DFT results

## HT-clinoenstatite MgSiO3, zinc-for-magnesium substitution (Zn_{Mg}) (site 2 of 2), substitution level 1/8
GGA-PBEsol results
calculated largest gap near EF: 4.372 eV
calculated energy gap between occupied and unoccupied states: 4.372 eV
experimental value: undoped MgSiO3 (enstatite, Pbca): band gap 8.8 eV (300 K, normal-incidence specular reflectance)

## SrCaBr3Cl (space group R3m)
GGA-PBE results
electron effective mass m*: 0.33 mₑ

## tetragonal TiMoN (space group I-4m2, #119)
MACE-MPA-0 (machine-learned potential) results
atomic volume: 12.2 Å3/atom

## cubic TaMnIrAl (space group F-43m, #216)
SevenNet-l3i5 (machine-learned potential) results
min. optical phonon freq. at Γ (imag. as negative): 68.08 1/cm

## W2TiVO8 (space group Cmmm)
MACE-MPA-0 (machine-learned potential) results
remark: doubtful: it relaxed to a cell whose proportions differ from the given one's by over 8%
K0: 177 GPa

## AuAl, thin film exposing the (001) face, ≈12 Å thick, Al → Sn substitution at the outermost Al sites
GGA-PBEsol results
calculated energy gap: 0.00 eV

## trigonal ordered AlSe0.5S0.5 (space group P3m1, #156), freestanding sheet, 2L
PBE+D3(BJ) results
electron affinity (EA): 4.05 eV

## rhombohedral ordered In0.5Al0.5As0.5Sb0.5 (space group R3m, #160)
PBE+D3(BJ) results
DOS near EF (about ±0.4 eV): 0.443 states/eV per atom

## Cs2AgGaCl6 (space group P-3m1)
MACE-MPA-0 (machine-learned potential) results
min. optical phonon freq. at Γ (imag. as negative): 31.00 1/cm

## trigonal ordered GaP0.5As0.5 (space group P3m1, #156), (11-20) face, 3.9 Å thin film
GGA-PBEsol results
nearest-neighbor distance averaged over all atoms: 2.315 Å
film thickness (nucleus to nucleus): 2.550 Å
smallest interatomic separation: 2.285 Å

## β-Ga2O3, nitrogen-for-oxygen substitution (N_{O}) (site 3 of 3), with 16.7% nitrogen
LDA results
total magnetic moment per cell: 1 μ_B
max. atomic spin moment ms: 0.297 μ_B

## monoclinic WSSe (space group Cm, #8), freestanding sheet, 1-layer
HSE06@PBE results
calculated energy gap: 2.20 eV
experimental value: WSSe (P3m1): optical gap 1.89 eV (film, 1 layer, 4 K, reflectance contrast and photoluminescence)

## monoclinic ordered Ta0.5Nb0.5S2 (space group P2/m, #10)
MACE-MPA-0 (machine-learned potential) results
remark: doubtful: it includes the strain energy of another functional's geometry
formation energy referenced to the P-3m1 phases of TaS2 and NbS2: -7.625 meV/atom

## B31 NiSi, (100) face, 5.1 Å thin film
AM05 results
DOS near EF (about ±0.2 eV): 0.729 states/eV per atom

## trigonal ordered In0.5Ga0.5Se0.5Te0.5 (space group P3m1, #156), freestanding sheet, 2L
PBEsol+D3(BJ) results
remark: doubtful
valence band maximum below the vacuum level: 4.72 eV

## trigonal BiSb5Te6 (space group P3m1, #156), sulfur-for-tellurium substitution (S_{Te}) (site 1 of 6), substitution level 1/18
MACE-MPA-0+D3(BJ) (machine-learned potential) results
substitution energy E_sub: -0.13 eV

## orthorhombic ordered Hf0.5Ti0.5GeSi (space group F222, #22), (110) face, 8.6 Å thin film
GGA-PBEsol results
nearest-neighbor distance averaged over all atoms: 2.571 Å
film thickness (nucleus to nucleus): 7.590 Å
smallest interatomic separation: 2.533 Å

## triclinic ZnTiO3 (space group P-1, #2), indium-for-zinc substitution (In_{Zn}), substitution level 1/6
GGA-PBEsol results
substitution energy E_sub: 1.05 eV

## trigonal In3P2As (space group P3m1, #156), zinc-for-indium substitution (Zn_{In}) (next to 3 As and 1 P), substitution level 1/12
PET-OMat-S (machine-learned potential) results
substitution energy E_sub: 0.31 eV

## trigonal Mg2PCl (space group P3m1, #156), (11-20) face, 11.9 Å thin film
SevenNet-l3i5 (machine-learned potential) results
specific surface energy: 0.53 J/m²

## Bi2O2Se (space group I4/mmm), N substituting for O, 1 in 10
GGA-PBE results
remark: doubtful: the moment doesn't fit the electron count, so bands are partly filled on this k-mesh
total magnetic moment per cell: 0.732 μ_B
max. atomic spin moment ms: 0.197 μ_B

## orthorhombic Mg6SiSnGe (space group Imm2, #44)
GGA-PBE results
atomic volume: 23.2 Å3/atom

## t-HfO2, (100) face, 9.0 Å thin film
GGA-PBE results
valence band maximum below the vacuum level: 5.02 eV

## Ni (space group Fm-3m), (001) surface, 8.7 Å film
GGA-PBEsol results
remark: doubtful
magnetization M: 0.70 Bohr magnetons per atom

## hexagonal TiIn (space group P-6m2, #187)
GGA-PBE results
ΔHf: -0.02 eV/atom

## hexagonal ordered W0.5Mo0.5SeTe (space group P-6m2, #187), neutral tellurium-on-selenium antisite (Te_{Se}), supercell size: 24 atoms, reference: pure elements
r²SCAN+rVV10 results
remark: doubtful: it includes the strain energy of another functional's geometry
formation energy: 0.64 eV

## CuAu-I ordered In0.5Ga0.5As (space group P-4m2, #115), neutral gallium-on-arsenic antisite (Ga_{As}), supercell size: 32 atoms, reference: pure elements
PBE+D3(BJ) results
remark: doubtful: it includes the strain energy of another functional's geometry
formation energy: 1.78 eV

## NbSi2C3 (space group P3m1), neutral Si vacancy (site 2 of 2), 24-atom cell, from the pure elements
GGA-PBE results
remark: doubtful: it includes the strain energy of another functional's geometry
formation energy: 4.81 eV

## cubic ordered Ba0.25Ca0.75TiO3 (space group Im-3m, #229)
r²SCAN results
highest Gamma-point phonon wavenumber of the calculated cell: 824.1 1/cm

## monoclinic ordered InAlSe1.5S1.5 (space group C2, #5)
RPBE results
remark: doubtful: it includes the strain energy of another functional's geometry
ΔHf: -0.56 eV/atom

## CsCl-type ScAl, (110) face, 21.3 Å thin film
r²SCAN results
remark: doubtful: it includes the strain energy of another functional's geometry
specific surface energy: 1.36 J/m²

## hexagonal ZrMoN2 (space group P-6m2, #187), neutral hydrogen interstitial (H_{i}), cell size N_atoms = 32
GGA-PBE results
DOS near EF (about ±0.4 eV): 0.422 states/eV per atom